Calculations on hexagonal-diamond Ge [P63/mmc] (+0.75% biaxial strain in the (0001) plane) with Tersoff (force field) (remark: without LO-TO splitting) yield a highest-frequency Γ mode without LO–TO splitting of 328 cm^-1. In the lab, unstrained Ge (4-layer polytype, P63/mmc) shows a highest zone-centre phonon of 299 cm⁻¹ (powder, Raman).